| formula | space group | system | lab value | theory | remark | result |
|---|---|---|---|---|---|---|
| BiSeI | P21/m | nanosheet, 3 layers | BiSeI (Pnma): smallest direct gap = 1.39 eV (film, room-temperature photoluminescence peak) | rVV10 | - | calculated direct gap Eg,dir 1.393 eV |
| GaZnHf4N2 | P-6m2 | neutral V_{Hf} center (site 2 of 2), 32-atom cell, from the pure elements | - | r²SCAN | - | defect formation enthalpy ΔHf 3.34 eV |
| ordered In3Ga6As1.5Sb6.5Bi | Cm | close pair | - | GGA-PBEsol | doubtful: the reference from which the result counts may be unsound | E(pair) − E(isolated defects) -0.043 eV |
| Y6MnSn2 | P-62m | (10-10) surface, 20.9 Å film | - | HISS | - | electron work function 3.16 eV |